First-principles data

- wolframite-type indium orthoniobate, +1.5% uniaxial strain along [010]: DFT-PBEsol threshold energy for strong absorption (10 per micrometer) 3.704 eV, reflectance at 589 nm 18.38 %, RI at 589 nm 2.501, optical extinction coefficient at a wavelength of 589 nm 0.000, RI at 193 nm 1.824, optical extinction coefficient at a wavelength of 193 nm 1.254
- Ba2BiO6Sb (R-3), -0.5% biaxial strain in the (0001) plane: hybrid DFT (HSE06) threshold energy for strong absorption (10 per micrometer) 4.000 eV, reflectance at 589 nm 13.21 %, RI at 589 nm 2.142, optical extinction coefficient at a wavelength of 589 nm 0.000, RI at 193 nm 1.957, optical extinction coefficient at a wavelength of 193 nm 0.824
- O6PbSn2Sr (I-42m), +3% biaxial strain in the (100) plane: DFT (r2SCAN) threshold energy for strong absorption (10 per micrometer) 3.773 eV, reflectance at 589 nm 15.75 %, RI at 589 nm 2.316, optical extinction coefficient at a wavelength of 589 nm 0.000, RI at 193 nm 2.200, optical extinction coefficient at a wavelength of 193 nm 1.073
- Pb5SiO8 (P-1): r2SCAN+rVV10 threshold energy for strong absorption (10 per micrometer) 2.864 eV, reflectance at 589 nm 21.09 %, RI at 589 nm 2.698, optical extinction coefficient at a wavelength of 589 nm 0.000, RI at 193 nm 1.792, optical extinction coefficient at a wavelength of 193 nm 1.376
- ordered Ba2AlGeAs0.5P0.5 (Pm): LAK threshold energy for strong absorption (10 per micrometer) 0.887 eV, optical extinction coefficient at a wavelength of 193 nm 1.730
- Ca2O6SbY (Fm-3m): hybrid DFT (HSE06) threshold energy for strong absorption (10 per micrometer) 6.711 eV, reflectance at 589 nm 8.614 %, RI at 589 nm 1.831, optical extinction coefficient at a wavelength of 589 nm 0.000, RI at 193 nm 2.332, optical extinction coefficient at a wavelength of 193 nm 0.116
- wolframite-type GaTaO4 (P2/c): RS-DDH threshold energy for strong absorption (10 per micrometer) 5.993 eV, reflectance at 589 nm 12.36 %, RI at 589 nm 2.084, optical extinction coefficient at a wavelength of 589 nm 0.000, RI at 193 nm 3.019, optical extinction coefficient at a wavelength of 193 nm 0.445
- Ge5STe4 (R-3m): mTASK threshold energy for strong absorption (10 per micrometer) 0.729 eV, reflectance at 589 nm 75.76 %, RI at 589 nm 4.533, optical extinction coefficient at a wavelength of 589 nm 6.647, RI at 193 nm 0.504, optical extinction coefficient at a wavelength of 193 nm 1.371
- CsNbN2 (Fd-3m): mBJ threshold energy for strong absorption (10 per micrometer) 2.396 eV, reflectance at 589 nm 26.07 %, RI at 589 nm 3.084, optical extinction coefficient at a wavelength of 589 nm 0.095, RI at 193 nm 1.906, optical extinction coefficient at a wavelength of 193 nm 1.086
- Cu2ZnSiS4 (Pmn21), +1.5% uniaxial strain along [001]: MGGAC threshold energy for strong absorption (10 per micrometer) 3.412 eV, reflectance at 589 nm 20.33 %, RI at 589 nm 2.642, optical extinction coefficient at a wavelength of 589 nm 0.001, RI at 193 nm 2.628, optical extinction coefficient at a wavelength of 193 nm 1.265
- CaCl6CsSb (P312), +1% biaxial strain in the (0001) plane: DFT-PBEsol threshold energy for strong absorption (10 per micrometer) 3.558 eV, reflectance at 589 nm 11.08 %, RI at 589 nm 1.998, optical extinction coefficient at a wavelength of 589 nm 0.000, RI at 193 nm 1.071, optical extinction coefficient at a wavelength of 193 nm 0.203
- Ca2F7K3 (I4/mmm): hybrid DFT (HSE06) threshold energy for strong absorption (10 per micrometer) 9.387 eV, reflectance at 589 nm 2.548 %, RI at 589 nm 1.380, optical extinction coefficient at a wavelength of 589 nm 0.000, RI at 193 nm 1.448, optical extinction coefficient at a wavelength of 193 nm 0.000
- AuCs5O2Te (P4/mmm): DFT (r2SCAN) threshold energy for strong absorption (10 per micrometer) 2.709 eV, reflectance at 589 nm 12.81 %, RI at 589 nm 2.115, optical extinction coefficient at a wavelength of 589 nm 0.025, RI at 193 nm 1.462, optical extinction coefficient at a wavelength of 193 nm 0.923
- MoSe2 (P-6m2), at 2 GPa: rev-vdW-DF2 threshold energy for strong absorption (10 per micrometer) 1.704 eV, reflectance at 589 nm 47.37 %, RI at 589 nm 4.987, optical extinction coefficient at a wavelength of 589 nm 1.434, RI at 193 nm 1.358, optical extinction coefficient at a wavelength of 193 nm 2.092; vs measured: MoSe2 (P63/mmc) at ambient pressure: refractive index 4.22
- ordered CdS0.8Se0.2 (I4/m), -1% uniaxial strain along [001]: mBJ threshold energy for strong absorption (10 per micrometer) 3.416 eV, reflectance at 589 nm 21.52 %, RI at 589 nm 2.731, optical extinction coefficient at a wavelength of 589 nm 0.002, RI at 193 nm 1.757, optical extinction coefficient at a wavelength of 193 nm 1.725
- H4I2O2Pd (Pmna), at 2.5 GPa: r2SCAN+rVV10 threshold energy for strong absorption (10 per micrometer) 0.994 eV, reflectance at 589 nm 24.45 %, RI at 589 nm 2.720, optical extinction coefficient at a wavelength of 589 nm 0.750, RI at 193 nm 2.298, optical extinction coefficient at a wavelength of 193 nm 0.757
- α-PbO2-type stannic oxide (Pbcn): SCAN+rVV10 threshold energy for strong absorption (10 per micrometer) 4.007 eV, reflectance at 589 nm 13.23 %, RI at 589 nm 2.142, optical extinction coefficient at a wavelength of 589 nm 0.054, RI at 193 nm 2.268, optical extinction coefficient at a wavelength of 193 nm 0.641; vs measured: SnO2 (tetragonal, P42/mnm): refractive index 1.997 (293 K)
- ordered Cd0.25Mg0.75S (Pmm2): DFT (r2SCAN) threshold energy for strong absorption (10 per micrometer) 4.168 eV, reflectance at 589 nm 13.74 %, RI at 589 nm 2.178, optical extinction coefficient at a wavelength of 589 nm 0.000, RI at 193 nm 2.553, optical extinction coefficient at a wavelength of 193 nm 1.432
- nickel tantalate (P-42_1m): hybrid DFT (HSE06) threshold energy for strong absorption (10 per micrometer) 4.828 eV, reflectance at 589 nm 13.93 %, RI at 589 nm 2.191, optical extinction coefficient at a wavelength of 589 nm 0.000, RI at 193 nm 2.957, optical extinction coefficient at a wavelength of 193 nm 1.153
- SeTeZr (I2_12_12_1), +0.5% uniaxial strain along [010]: GW (G0W0@HSE06) threshold energy for strong absorption (10 per micrometer) 2.781 eV, reflectance at 589 nm 22.02 %, RI at 589 nm 2.768, optical extinction coefficient at a wavelength of 589 nm 0.000, RI at 193 nm 1.464, optical extinction coefficient at a wavelength of 193 nm 1.506
- Cd2SeS (Pmc21): GW (G0W0@PBEsol) threshold energy for strong absorption (10 per micrometer) 3.107 eV, reflectance at 589 nm 19.87 %, RI at 589 nm 2.586, optical extinction coefficient at a wavelength of 589 nm 0.223, RI at 193 nm 2.363, optical extinction coefficient at a wavelength of 193 nm 1.134; vs measured: Cd2SeS (alloy, P63mc): refractive index 2.35 (film, transmission)
- Hf2O6PbSr (Imm2), +1.5% biaxial strain in the (100) plane, other dimensions held: DFT (r2SCAN) threshold energy for strong absorption (10 per micrometer) 4.460 eV, reflectance at 589 nm 15.15 %, RI at 589 nm 2.275, optical extinction coefficient at a wavelength of 589 nm 0.000, RI at 193 nm 2.568, optical extinction coefficient at a wavelength of 193 nm 1.441
- Al4BInP6 (Cm): r2SCAN+rVV10 threshold energy for strong absorption (10 per micrometer) 3.310 eV, reflectance at 589 nm 28.00 %, RI at 589 nm 3.247, optical extinction coefficient at a wavelength of 589 nm 0.046, RI at 193 nm 1.615, optical extinction coefficient at a wavelength of 193 nm 2.937
- sulfur(IV) oxide (Aea2), -0.8% uniaxial strain along [100]: rev-vdW-DF2 threshold energy for strong absorption (10 per micrometer) 3.395 eV, reflectance at 589 nm 9.390 %, RI at 589 nm 1.884, optical extinction coefficient at a wavelength of 589 nm 0.000, RI at 193 nm 1.654, optical extinction coefficient at a wavelength of 193 nm 0.018; vs measured: SO2 (Aea2): refractive index 1.48 (film, at 670 nm, 85 K, two-angle laser interferometry)
- PS3Tl (Immm): DFT (r2SCAN) threshold energy for strong absorption (10 per micrometer) 3.451 eV, reflectance at 589 nm 21.33 %, RI at 589 nm 2.716, optical extinction coefficient at a wavelength of 589 nm 0.016, RI at 193 nm 1.930, optical extinction coefficient at a wavelength of 193 nm 1.511
- Pb6S2SeTe3 (C2/m), +0.75% biaxial strain in the (001) plane: DFT-PBEsol threshold energy for strong absorption (10 per micrometer) 1.236 eV, reflectance at 589 nm 66.95 %, RI at 589 nm 6.132, optical extinction coefficient at a wavelength of 589 nm 4.833, RI at 193 nm 1.301, optical extinction coefficient at a wavelength of 193 nm 1.509
- cobalt trichloride (C2/m): DD-RSH-CAM threshold energy for strong absorption (10 per micrometer) 4.606 eV, reflectance at 589 nm 13.46 %, RI at 589 nm 2.159, optical extinction coefficient at a wavelength of 589 nm 0.000, RI at 193 nm 2.199, optical extinction coefficient at a wavelength of 193 nm 1.642
- tetragonal calcium tungsten oxide: DFT (r2SCAN) threshold energy for strong absorption (10 per micrometer) 4.924 eV, reflectance at 589 nm 12.91 %, RI at 589 nm 2.122, optical extinction coefficient at a wavelength of 589 nm 0.000, RI at 193 nm 2.043, optical extinction coefficient at a wavelength of 193 nm 0.784; vs measured: refractive index 1.92 (at 430 nm)
- CFN (I4mm), at 2 GPa: r2SCAN+D3(BJ) threshold energy for strong absorption (10 per micrometer) 7.695 eV, reflectance at 589 nm 5.220 %, RI at 589 nm 1.592, optical extinction coefficient at a wavelength of 589 nm 0.000, RI at 193 nm 1.908, optical extinction coefficient at a wavelength of 193 nm 0.000
- InAl4BN6 (Cm): MN15 threshold energy for strong absorption (10 per micrometer) 6.353 eV, reflectance at 589 nm 11.21 %, RI at 589 nm 2.007, optical extinction coefficient at a wavelength of 589 nm 0.000, RI at 193 nm 2.462, optical extinction coefficient at a wavelength of 193 nm 0.166
- ordered CsAlSe1.5S0.5 (Pm): mBEEF threshold energy for strong absorption (10 per micrometer) 4.585 eV, reflectance at 589 nm 10.66 %, RI at 589 nm 1.970, optical extinction coefficient at a wavelength of 589 nm 0.000, RI at 193 nm 2.425, optical extinction coefficient at a wavelength of 193 nm 1.216
- La2LuAlO6 (I4/m): SCAN+rVV10 threshold energy for strong absorption (10 per micrometer) 4.915 eV, reflectance at 589 nm 13.87 %, RI at 589 nm 2.187, optical extinction coefficient at a wavelength of 589 nm 0.000, RI at 193 nm 2.683, optical extinction coefficient at a wavelength of 193 nm 0.633